## zinc-blende BeSe (F-43m), -1.5% biaxial strain in the (001) plane
PBEsol results
calculated band gap: 2.30 eV
measured: unstrained BeSe (adamantine, F-43m): band gap = 4.3 eV (300 K)

## PbSi₃O₈ (No. 10)
HSE06 results
calculated band gap: 2.92 eV

## silicon phosphide (SiP) (No. 8)
HSE06 results
calculated band gap: 0.93 eV
measured: SiP (Cmc21): band gap = 1.71 eV

## CdLi₂GeBr₆ (No. 146), at the lattice parameters of Li₂CdSnBr₆
r2SCAN+D3(BJ) results
calculated band gap: 2.79 eV

## ScKSe₂ (No. 166)
HSE06 results
calculated band gap: 2.33 eV

## Mg₄Cd₂S₅Se (No. 160)
LDA results
calculated band gap: 1.68 eV

## Y4Hf3ZrSb4 (C2/m)
HISS results
calculated band gap: 0.00 eV

## Ag₄Cl₃Br (No. 121), -0.75% axial strain in the [001] direction
HISS results
calculated band gap: 3.23 eV

## MgS₂ (No. 205)
HSE06 results
calculated band gap: 3.58 eV

## ZnCd₃Mg₂Se₆ (No. 115)
r2SCAN results
calculated band gap: 1.75 eV

## silicon-I
HISS results
calculated band gap: 1.40 eV
measured: band gap = 1.12 eV (diamond structure)

## GaHf₂C (No. 166), +0.75% axial strain in the [112̄0] direction
r2SCAN results
calculated band gap: 0.00 eV

## BaCO3 (R3m), -0.5% biaxial strain in the (0001) plane
WC results
calculated band gap: 4.51 eV

## GaInCu₆ (No. 187)
SCAN+rVV10 results
calculated band gap: 0.00 eV

## orthorhombic SiSe2 (Ibam), at 2 GPa
SG4 results
calculated band gap: 1.37 eV
measured: SiSe2 (phase not stated) at ambient pressure: band gap = 2.4 eV

## In₄Se₃S (No. 160)
RS-DDH results
calculated band gap: 1.30 eV